CsTlCu2Br3Cl in #1 by DD-r2SCANH → theoretical band-gap energy 5.2 eV
V2CGe in R-3m by DFT-HSE06 → V/N 12 Å3/atom
BaAu2Ga in #166 by SevenNet-l3i5 (machine-learned potential) (remark: without LO-TO splitting) → highest Γ-point phonon frequency 118 cm^-1
HfTi2Fe6Sn3 in #71 by DFT-PBEsol → enthalpy of formation -0.3 eV per atom
ordered Mg0.75Zn0.25O in #12, +1.5% biaxial strain in the (100) plane by DFT-r2SCAN → unit-cell parameter a 9.823 angstrom, b-axis lattice constant 3.028 angstrom, cell length c 5.240 angstrom, density 4.381 g/cm3, mean nearest-neighbor separation 2.116 angstrom, d_min(O–first shell) 2.109 angstrom
Sn2PbGeSe2Te2 in Pm, +0.8% biaxial strain in the (001) plane by rVV10 (remark: without LO-TO splitting) → highest Γ-point phonon frequency 173 cm^-1
Ba2WO5 in #62, +2% uniaxial strain along [001] by DFT-r2SCAN → theoretical band-gap energy 3.3 eV [experimental value: unstrained Ba2WO5 (Pnma): band gap 3.9 eV (powder, UV-vis diffuse reflectance)]
Ag4SnSb in #12 by DFT-r2SCAN (remark: without LO-TO splitting) → highest Γ-point phonon frequency 167 cm^-1